DFT results

With DFT-HSE06, we obtain for gamma-magnesium orthogermanate a lattice parameter a of 8.247 Å, a D_calc of 4.387 g/cc, a nearest-neighbor distance averaged over all atoms of 1.861 Å, a shortest Ge nearest-neighbour distance of 1.779 Å and a maximum distance from Ge to its first-shell neighbors of 1.779 Å. Experimentally, it has a = 8.225 Å (spinel) and a density of 4.389 g/cm³ (spinel, single crystal, 298 K).

Calculations on magnesium boron nitride [P4/mmm] with DFT-r2SCAN yield a lattice parameter a of 3.085 Å, a cell length c of 7.843 Å, a D_calc of 2.797 g/cc, a nearest-neighbor distance averaged over all atoms of 1.751 Å, a shortest N nearest-neighbour distance of 1.341 Å and a maximum distance from N to its first-shell neighbors of 2.181 Å. Measurements on Mg3BN3 (tetragonal, high-pressure phase) find a density of 2.75 g/cm³.

Calculations on Sr2ZnCdO2Te2 [Cm] with DFT-r2SCAN yield a lattice parameter a of 14.13 Å, a lattice parameter b of 4.312 Å, a cell length c of 6.575 Å, a D_calc of 5.314 g/cc, a nearest-neighbor distance averaged over all atoms of 2.309 Å and a lattice angle β of the conventional cell of 92.55 deg.

Calculations on Cd2Hg2ZnSe5 [Cm] (+1.5% (001) biaxial strain) with DFT-r2SCAN yield a lattice parameter a of 14.40 Å, a lattice parameter b of 4.336 Å, a cell length c of 10.46 Å, a D_calc of 6.427 g/cc, a nearest-neighbor distance averaged over all atoms of 2.589 Å and a shortest Cd nearest-neighbour distance of 2.654 Å.

Calculations on Ta2AsP [Imm2] with DFT-r2SCAN yield a lattice parameter a of 3.364 Å, a lattice parameter b of 3.398 Å, a cell length c of 11.57 Å, a D_calc of 11.75 g/cc and a nearest-neighbor distance averaged over all atoms of 2.550 Å.

With DFT-r2SCAN, we obtain for KMnSe2 [I-4m2] a lattice parameter a of 3.915 Å, a cell length c of 13.95 Å, a D_calc of 3.913 g/cc and a nearest-neighbor distance averaged over all atoms of 2.694 Å.

With DFT-HSE06, we obtain for Sc2GaN3 [I4/mmm] a lattice parameter a of 3.140 Å, a cell length c of 13.16 Å, a D_calc of 5.162 g/cc, a nearest-neighbor distance averaged over all atoms of 2.142 Å, a shortest N nearest-neighbour distance of 2.140 Å and a maximum distance from N to its first-shell neighbors of 2.296 Å.

With DFT-r2SCAN, we obtain for Mo3WO12 [P1] (+1.5% (001) biaxial strain) a lattice parameter a of 5.220 Å, a lattice parameter b of 5.355 Å, a cell length c of 7.695 Å, a D_calc of 5.123 g/cc, a nearest-neighbor distance averaged over all atoms of 1.759 Å and an out-of-plane strain normal to (001) of -1.218 %.

With DFT-r2SCAN, we obtain for TlAuI2 [C2/m] (-0.5% uniaxial strain parallel to [001]) (remark: doubtful: two programs disagree under PBEsol) a lattice parameter a of 9.633 Å.

Calculations on BeZnSeTe [Pmm2] (+1.5% uniaxial strain parallel to [001]) with DFT-r2SCAN yield a lattice parameter a of 3.959 Å, a lattice parameter b of 3.990 Å, a cell length c of 5.770 Å, a D_calc of 5.119 g/cc, a nearest-neighbor distance averaged over all atoms of 2.389 Å and a shortest Zn nearest-neighbour distance of 2.468 Å.

With DFT-r2SCAN, we obtain for ZrSiC2 [P3m1] (P = 10 GPa) a lattice parameter a of 3.316 Å, a cell length c of 5.316 Å, a D_calc of 4.702 g/cc, a nearest-neighbor distance averaged over all atoms of 1.923 Å, a shortest Si nearest-neighbour distance of 1.826 Å and a maximum distance from Si to its first-shell neighbors of 1.974 Å.

With DFT-r2SCAN, we obtain for Mg2Pd2Al [Immm] a lattice parameter a of 4.018 Å, a lattice parameter b of 5.542 Å, a cell length c of 7.782 Å, a D_calc of 5.528 g/cc, a nearest-neighbor distance averaged over all atoms of 2.587 Å and a shortest Al nearest-neighbour distance of 2.463 Å.

With DFT-r2SCAN, we obtain for CsKBe2Br6 [Cm] a lattice parameter a of 14.14 Å, a lattice parameter b of 7.420 Å, a cell length c of 6.168 Å, a D_calc of 3.435 g/cc, a nearest-neighbor distance averaged over all atoms of 2.430 Å and a lattice angle β of the conventional cell of 90.32 deg.

With DFT-HSE06, we obtain for TlTaF6 [R-3m] a lattice parameter a of 7.908 Å, a D_calc of 5.566 g/cc and a nearest-neighbor distance averaged over all atoms of 2.045 Å.

Calculations on Ti4MoWC4 [Pm] (+1.5% (001) biaxial strain) with DFT-r2SCAN yield a lattice parameter a of 5.340 Å, a lattice parameter b of 3.083 Å, a cell length c of 7.417 Å, a D_calc of 7.275 g/cc, a nearest-neighbor distance averaged over all atoms of 2.120 Å and a shortest Ti nearest-neighbour distance of 2.103 Å.

With DFT-r2SCAN, we obtain for CaTi2O4 [Cmcm] a lattice parameter a of 3.074 Å, a lattice parameter b of 9.698 Å, a cell length c of 10.03 Å, a D_calc of 4.438 g/cc, a nearest-neighbor distance averaged over all atoms of 2.044 Å and a mean Ca–neighbor distance (6 nearest neighbors) of 2.359 Å. In the lab, it shows a = 3.136, b = 9.727, c = 9.976 Å (diffraction, on the paper's own axes).